Simulation summary

IrPdNi6Si8 (space group Pm) by GGA-PBEsol → electronic density of states near the Fermi level (within about 0.4 eV) 0.277 states/eV per atom
PtIr7Ge7Si (space group Cm) by GGA-PBEsol → electronic density of states near the Fermi level (within about 0.4 eV) 0.375 states/eV per atom
Ti5MoN6 (space group No. 12), -3.6% uniaxial strain along [001], other dimensions held by WC → electronic density of states near the Fermi level (within about 0.4 eV) 0.426 states/eV per atom
NbMo3S7Se (space group No. 156), +0.5% biaxial strain in the (0001) plane by BLYP (remark: doubtful) → electronic density of states near the Fermi level (within about 0.4 eV) 0.194 states/eV per atom
HfZr3N4 (space group C2/m), -2.4% uniaxial strain along [100] by r²SCAN → electronic density of states near the Fermi level (within about 0.4 eV) 0.289 states/eV per atom
HfNbIr2O8 (space group No. 12), +2% uniaxial strain along [001], other dimensions held by SCAN → electronic density of states near the Fermi level (within about 0.4 eV) 0.277 states/eV per atom
ZrPt3Se8 (space group No. 12), +3% uniaxial strain along [001], other dimensions held by GGA-PBE → electronic density of states near the Fermi level (within about 0.4 eV) 0.251 states/eV per atom
chromium diantimonide (space group No. 43), +1.5% biaxial strain in the (010) plane by LDA → electronic density of states near the Fermi level (within about 0.4 eV) 0.358 states/eV per atom, maximum site-projected spin moment 3.143 μ_B [measured: unstrained CrSb2 (marcasite, Pnnm): ordered moment = 1.94 μB (for Cr, neutron diffraction)]
MoTaS3Se (space group P-6m2) by SCAN (remark: doubtful: the average over energy may be far from the value at the Fermi level itself, and can even change the other way) → electronic density of states near the Fermi level (within about 0.4 eV) 0.323 states/eV per atom
TiTa2MoAl8 (space group No. 44) by GGA-PBEsol → electronic density of states near the Fermi level (within about 0.4 eV) 0.521 states/eV per atom
ordered Hf0.5Zr0.5N (space group No. 187), +3% biaxial strain in the (0001) plane, other dimensions held by GGA-PBEsol → electronic density of states near the Fermi level (within about 0.4 eV) 0.253 states/eV per atom
W2TiMoSe8 (space group No. 25) by r²SCAN → electronic density of states near the Fermi level (within about 0.4 eV) 0.247 states/eV per atom